MACE-MPA-0 (machine-learned potential) predicts that Co₂Li₉Sr in P6/mmm has a formation energy per atom of 0.25 eV/atom.

AM05 gives PtSi in F4̄3m (remark: doubtful: it includes the strain energy of another functional's geometry) a formation energy per atom of -0.34 eV/atom. Experiment gives PtSi (Pnma) a formation enthalpy of -120 kJ/mol (298.15 K).

MACE-MPA-0 (machine-learned potential) predicts that In₂ScLaO₆ in R32 has a formation energy per atom of -2.52 eV/atom.

DFT-PBE predicts that GeHf₃O₈ in Cmcm has a formation energy per atom of -3.01 eV/atom.